Calculated properties

compound	symmetry	system	functional	remark	result	experimental value
2H-GaSb	-	-	DFT-PBE	without LO-TO splitting	highest-frequency Γ mode without LO–TO splitting 213 1/cm	GaSb (zinc blende, F-43m): highest zone-centre phonon 225.6 cm⁻¹ (Raman scattering)
ScAlGa2N4	R3m, No. 160	-	DFT-PBE	-	length of lattice vector a 3.044 Å; lattice constant c 29.59 Å; density 5.613 g/cm3; mean nearest-neighbour (NN) spacing 2.127 Å; shortest Al–X distance (X in the first shell) 2.091 Å; longest Al–neighbour distance in the first coordination sphere 2.095 Å	-
Sr2HfGeO6	Fm-3m, No. 225	-	MACE-MPA-0 (machine-learned potential)	-	min. optical phonon freq. at Γ (imag. as negative) -95.40 1/cm	-
Al2GeSiO7	Cm, No. 8	-2.25% biaxial strain in the (001) plane	HSE06@PBE	-	calculated VBM–CBM gap 5.6 eV	-